Within DFT-PBEsol, fluorite PrO2 (Fm-3m) (at 4 GPa) (remark: without LO-TO splitting) is found to have a highest Γ-point phonon frequency of 449 cm^-1.

NaLaMn2O6 (P4/mmm) (magnetic moments reversed on every other (001) plane) was studied in DFT-PBEsol, where its total magnetic moment per atom equals 0.00 μ_B/atom.

Within DFT-PBEsol, FeNi2 (I4/mmm) is found to have a DOS near E_F (about ±0.2 eV) of 0.836 states/eV per atom, a Fermi velocity averaged over the Fermi surface of 3.599 10⁵ m/s, a spin polarization near the Fermi level of -49.38 % and a largest single-site spin moment (m_max) of 2.533 μB.

Ca2SnS4 (Ama2) (on the lattice of Sr2SnS4) was studied in HSE06@PBE, where its calculated direct gap E_g,dir equals 3.331 eV.

alpha-CsCl (Pm-3m) (+0.75% biaxial strain in the (001) plane) was studied in DFT-HSE06, where its calculated direct gap E_g,dir equals 6.609 eV. Experimentally, unstrained CsCl (CsCl type, Pm-3m) has a band gap of 8.3 eV (mostly low-temperature values).

HfZrO4 (I41/a) was studied in DFT-PBE, where its calculated direct gap E_g,dir equals 4.401 eV.

AuAgSn8 (C222) ((001) in-plane biaxial strain of +0.75%) was studied in DFT-PBEsol, where its mean in-plane stress (negative in compression) equals 0.569 GPa.

Within DFT-r2SCAN, Y2O3 (P21/m) ((010) in-plane biaxial strain of +1.5%) is found to have an average volume per atom of 14.0 Å³ per atom. As measured, unstrained Y2O3 (Ia-3) has a volume of 14.90 Å³/atom (295 K, diffraction).

Within mBJ, Ag2PbGeSe4 (Ama2) is found to have a hole effective mass (harmonic mean over directions) of 0.842 mₑ.

TiAlC2 (P4/mmm) was studied in WC, where its DOS near E_F (about ±0.2 eV) equals 0.520 states/eV per atom and its Fermi velocity averaged over the Fermi surface equals 4.266 10⁵ m/s.

Within DFT-PBEsol, ZrMoN2 (P-3m1) ((11-20) in-plane biaxial strain of +1.5%) is found to have an a-axis lattice constant of 2.961 Å, a unit-cell edge length c of 5.894 Å, a ρ_calc of 8.090 g/cc, a mean distance to the closest neighbouring atom of 2.219 Å, a minimum distance from Mo to its nearest neighbors of 2.190 Å and a longest Mo bond length in the first coordination shell of 2.195 Å.

Within DFT-PBEsol, NiPd (Pm-3m) is found to have a total magnetic moment per atom of 0.51 μ_B/atom.